* CdAg2GeS2Te2 in C2: PET-MAD-S 1.6 (machine-learned potential) atomic volume 27.1 Å^3/atom
* PdTe5 in P2/m: GGA-PBEsol lowest zone-center optical phonon frequency (negative if imaginary) 64.22 cm^-1
* Cu4BaAs2 in Cmmm, +2.4% biaxial strain in the (100) plane: PET-OMAD-S (machine-learned potential) (remark: without LO-TO splitting) highest-frequency Γ mode without LO–TO splitting 261 cm^-1
* RuWTiC in P-6m2: SevenNet-l3i5 (machine-learned potential) (remark: without LO-TO splitting) highest-frequency Γ mode without LO–TO splitting 564 cm^-1
* ReV3Ta2 in R-3m: HSE ΔHf -0.42 eV atom⁻¹
* HgSn2Se2Te in P3m1: GGA-PBEsol ΔHf -0.29 eV atom⁻¹
* ferroelectric orthorhombic HfO2, -4.5% uniaxial strain along [001], other dimensions held: GW (G0W0 from r²SCAN) computed minimum vertical band gap 6.332 eV [observed: unstrained HfO2 (monoclinic, P21/c): smallest direct gap 5.61 eV (powder, 300 K, diffuse reflectance)]
* alpha-V2Zn2O7 in C2/c: HSE computed minimum vertical band gap 4.358 eV